Computed values

Hf1 In2 Mg1 (space group P4/mmm)
functional: r2SCAN meta-GGA
density: 8.52 g/cm³
energy above competing phases: 4 meV/atom
cohesive energy: 3.46 eV/atom
states at Fermi level: 0.31 per eV per atom

Sr24GaSb8O3(BO3)7 (space group P-6m2)
functional: r2SCANh
net magnetic moment: 0.0 μB/atom

Co1 La3 O7 (space group Cmcm)
functional: r2SCANh
largest atomic moment: 1.62 μB
magnetisation: 0.15 T
lead of parallel spins over the best other order: 1 meV per magnetic atom

α-MnMoO4
functional: r2SCANh
volume: 14 Å³/atom
experiment: volume = 14.23 Å³/atom (diffraction)

Ag16 Cd7 Hg1 S32 Si8 (space group Cm)
functional: r2SCANh
volume: 22 Å³/atom

Co1 Ge2 Sc3 (space group Pnma)
functional: r2SCAN meta-GGA
shear modulus: 52 GPa
Young's modulus: 130 GPa

tetragonal MnV2O4 (space group I41/amd)
functional: r2SCAN meta-GGA
largest atomic moment: 3.90 μB
magnetisation: 0.15 T
experiment: MnV2O4 (Fd-3m): ordered moment = 4.2 μB (for Mn, roughly, at 5 K, by neutron diffraction, on a powder); MnV2O4 (spinel, Fd-3m): saturation moment per atom = 0.293 μB (4 K)

Fe7 Ga1 (space group I4/mmm)
functional: r2SCAN meta-GGA
volume: 12 Å³/atom

Al1 Cl3 La3 (space group Pm-3m)
functional: r2SCAN+rVV10
elongation of the equilibrium shape: 1
flatness of the equilibrium shape: 1
mean surface energy of the equilibrium shape: 0.623 J/m²
formation energy of a 5 nm particle: -1.618 eV per atom

N5 Zr4 (space group C2/m), (31-2) facet
functional: r2SCAN meta-GGA
adsorption energy of whole H2 in r2SCAN: -0.14 eV

monoclinic FeNbO4 (space group P2/c)
functional: HSE06 hybrid DFT
strength of the strongest infrared line in HSE06: 1746 km/mol per formula unit
strength per volume of all the infrared lines in HSE06: 147.29 km/mol per Å³
share of the strongest infrared line in the strength of all, in HSE06: 18 %
highest vibration at Γ, without the longitudinal shift, in HSE06: 829 cm⁻¹
experiment: highest zone-centre phonon = 818 cm⁻¹ (monoclinic, Ag, highest Raman-active mode, Raman spectroscopy)

Ca3 N3 V1 (space group Cmcm)
functional: r2SCAN meta-GGA
formation energy: -1.3 eV/atom

Mo3 Si4 (space group I4/mmm)
functional: r2SCAN meta-GGA
net magnetic moment: 0.0 μB/atom

Bi4 Pd3 Pt1 (space group Cm), (110) facet
functional: r2SCAN meta-GGA
surface energy: 0.5 J/m2

Co3 Fe2 Mn1 (space group P-3m1)
functional: r2SCAN meta-GGA
volume: 12 Å³/atom

Sb1 Se1 Th1 (space group P4/nmm)
functional: r2SCAN meta-GGA
formation energy: -1.4 eV/atom